{"formula": "LaRuGe3 (lanthanum ruthenium germanide)", "sg": "I4mm, no. 107", "xc": "r2SCAN+rVV10", "crystal density [g/cm3]": 7.71, "decomposition energy (negative if stable) [meV/atom]": -39, "cohesive energy [eV per atom]": 5.30, "density of states at the Fermi level [per eV per atom]": 0.38}
{"formula": "SrThPt2", "sg": "Pmmn", "xc": "r2SCAN+rVV10", "crystal density [g/cm3]": 11.70, "cohesive energy [eV per atom]": 6.26, "density of states at the Fermi level [per eV per atom]": 0.604}
{"formula": "CsLuCdTe3", "sg": "Cmcm", "xc": "r2SCAN+rVV10", "ΔE_f [eV per atom]": -1.24}
{"formula": "AlAsO4", "sg": "Cmmm, no. 65", "xc": "G0W0 from r2SCAN", "lowest direct r2SCAN+G0W0 bandgap [eV]": 4.51, "energy difference between the lowest direct and fundamental quasiparticle gaps (G₀W₀, r²SCAN starting point) [eV]": 0.00}
{"formula": "CsIr2Sn2 intermetallic", "sg": "I4/mmm, no. 139", "case": "(001) face, same orientation, cut at a different position", "xc": "r2SCAN meta-GGA", "surface energy σ [J m⁻²]": 0.59}
{"formula": "Pd3P2S8", "sg": "P-3m1, no. 164", "xc": "r2SCAN+rVV10", "crystal density [g/cm3]": 3.57, "decomposition energy (negative if stable) [meV/atom]": -43, "cohesive energy [eV per atom]": 3.84}
{"formula": "Ni3S4 (nickel sulfide)", "sg": "P-3m1, no. 164", "xc": "DFT (PBE)", "volume [Å³/atom]": 17.9, "experimental value": "Ni3S4 (Fd-3m): volume 15.10 Å³/atom (diffraction)"}
{"formula": "ZnBeS2 (zinc beryllium sulfide)", "sg": "I-42d, no. 122", "xc": "r2SCAN meta-GGA", "high-frequency dielectric constant ε_∞ (r2SCAN)": 5.23}
{"formula": "ordered Rb0.5Na0.5O", "sg": "P63/mmc, no. 194", "xc": "r2SCAN meta-GGA", "magnetic moment per atom [Bohr magnetons per atom]": 0.00}
{"formula": "marcasite CoS2", "xc": "r2SCAN meta-GGA", "ΔE_f [eV per atom]": -0.46, "experimental value": "CoS2 (cattierite, Pa-3): formation enthalpy -32.1 kcal/mol (298 K)"}
{"formula": "Hg2CdF6 (mercury cadmium fluoride)", "sg": "I4/mmm, no. 139", "xc": "HSE06 hybrid DFT", "calculated bandgap energy [eV]": 3.43}
{"formula": "ATS-type BPO4 at 470 K and 1 bar", "xc": "PBE-D3(BJ)", "ΔE vs. quartz [kJ/mol per T]": 2.84}
{"formula": "Ge, doped with 10^20.33 cm⁻³ Ga, grown at 900 °C", "xc": "VASP (PBEsol with hybrid band edges)", "remark": "in holes, at the solubility limit", "log10 of the doping limit in cm⁻³": 20.67}
{"formula": "Na3TaI2F6", "sg": "P-1, no. 2", "xc": "r2SCAN+rVV10", "volume [Å³/atom]": 21.2}
{"formula": "aluminum-doped silicon grown at 1200 °C with a dopant concentration of 10^18.15 cm⁻³", "xc": "Our DFT code (r2SCAN)", "remark": "an upper limit", "base-10 logarithm of the compensating charge per cubic centimeter": 12}
{"formula": "AuIn2 (C1) with In richness of 0.2", "xc": "Our DFT code (PBE, five facets)", "contribution of {100} facets to the total surface area [%]": 0.000, "mean work function ⟨φ⟩ [eV]": 4.10, "WF spread [meV]": 127, "mean value of the surface stress [N/m]": 0.820}
{"formula": "Si(O)–O–Si dimer functionalized with H2N (left) and CH3 (right)", "xc": "VASP (PBE, initial state)", "shift of the nitrogen 1s core level [eV]": -0.12, "right-atom Si 2p core level shift [eV]": 0.48}
{"formula": "WSI", "sg": "F-43m, no. 216", "xc": "HSE06+D3", "ΔE_f [eV per atom]": -0.50}
{"formula": "CaFeIrSi2", "sg": "I-4m2", "xc": "r2SCAN meta-GGA", "crystal density [g/cm3]": 7.04, "decomposition energy (negative if stable) [meV/atom]": 20, "cohesive energy [eV per atom]": 5.32, "density of states at the Fermi level [per eV per atom]": 0.38}
{"formula": "Ca4RhAu15Pb4 intermetallic", "sg": "R3m, no. 160", "xc": "r2SCAN meta-GGA", "ΔE_f [eV per atom]": -0.39}
{"formula": "MoS2 doped to 10^18.3 cm⁻³ with tantalum and grown at 480 °C with the anion chemical potential a fraction 0 of the way from the anion-poor to the anion-rich limit", "xc": "VASP (PBEsol with hybrid band edges)", "remark": "an upper limit", "base-10 logarithm of the compensating charge per cubic centimeter": 12}
{"formula": "4H-SiC, doped with 10^17.7 cm⁻³ Al, grown at 2200 °C with anion share 1 and 10^−1 bar of hydrogen", "xc": "VASP (PBEsol with hybrid band edges)", "remark": "hydrogen from H2 or its compound with the anion, whichever gives it the lower chemical potential", "log₁₀(p/cm⁻³)": 15.64, "base-10 logarithm of the compensating charge per cubic centimeter": 15.08, "log10 concentration at the solubility limit (at./cm³)": 20.36, "supersaturation in energy terms [eV]": -1.90}
{"formula": "Tl2PdCl3F", "sg": "Amm2, no. 38", "xc": "r2SCAN+rVV10", "effective mass of electrons [mₑ]": 1.01}
{"formula": "ThTe2I2", "sg": "C2/m, no. 12", "xc": "r2SCAN+rVV10", "magnetic moment per atom [Bohr magnetons per atom]": 0.00}